| Crystal | Space group | System | measured | Functional | Volume per atom [Å³/atom] |
|---|---|---|---|---|---|
| Pt₄Cu₃ | #146 | ε_[1-100] = -1.5%, uniaxial | - | PET-MAD-S 1.6 (machine-learned potential) | 13.9 |
| C₁₀H₆O₆ | #15 | - | volume = 10.47 Å³/atom (296 K, diffraction) | rVV10 | 9.9 |
| InAs | #194 | - | InAs (F-43m): volume = 27.79 Å³/atom (diffraction) | DFT-PBEsol | 22.8 |
| ZrNbSi₄C₆ | #25 | - | - | MACE-MPA-0 (machine-learned potential) | 12.0 |
| Cs4Ag2AsP | Amm2 | - | - | MACE-MPA-0+D3(BJ) (machine-learned potential) | 34.2 |
| P | #205 | - | P (Cmce): volume = 19.03 Å³/atom (293 K, diffraction) | rev-vdW-DF2 | 32.6 |
| Co₅Ga₆ | #71 | - | - | PET-OMat-S (machine-learned potential) | 12.8 |
| Ti₇Te | #225 | at 6 GPa | - | SevenNet-0 (machine-learned potential) | 16.9 |
| Na₂SnBrI₃ | #107 | - | - | DFT-HSE06 | 43.8 |
| V₄CrMo | #65 | - | - | DFT-PBEsol | 13.0 |
| LiNbIrAl | #215 | - | - | SevenNet-0 (machine-learned potential) | 14.8 |
| ordered CBr₀.₅I₀.₅ | #15 | - | - | SevenNet-l3i5+D3(BJ) (machine-learned potential) | 25.0 |